{"formula": "tetragonal BaO2", "sg": "I4/mmm", "case": "+1.6% biaxial strain in the (100) plane", "xc": "PBE+D3(BJ)", "remark": "without LO-TO splitting", "highest Γ-point phonon frequency [cm^-1]": 872, "observed": "unstrained BaO2 (I4/mmm): highest zone-centre phonon = 843 cm⁻¹ (powder, Raman)"}
{"formula": "orthorhombic SnCuAg2", "sg": "Pmm2", "case": "(001) in-plane biaxial strain of +1.6%", "xc": "PBEsol", "DOS within ~0.2 eV of EF [states/eV per atom]": 0.259, "average in-plane stress (tensile positive) [GPa]": 1.822}
{"formula": "monoclinic AlGa2InSb2As2", "sg": "Cm", "case": "under 2 GPa", "xc": "PBE", "atomic volume [Å³ per atom]": 27.3}
{"formula": "monoclinic CuPtCo2", "sg": "Cm", "xc": "EAM (force field)", "remark": "without LO-TO splitting", "highest Γ-point phonon frequency [cm^-1]": 286}